Crystal & Symmetry & Case & Functional & V/N [Å³/atom] & measured \\
\hline
NiSb & F$\bar{4}$3m & - & MACE-MPA-0 (machine-learned potential) & 24 & NiSb (P63/mmc): volume 17.28 Å³/atom (diffraction) \\
InCu7O4 & C2/m & -2% biaxial strain in the (100) plane & DFT (PBEsol) & 14 & - \\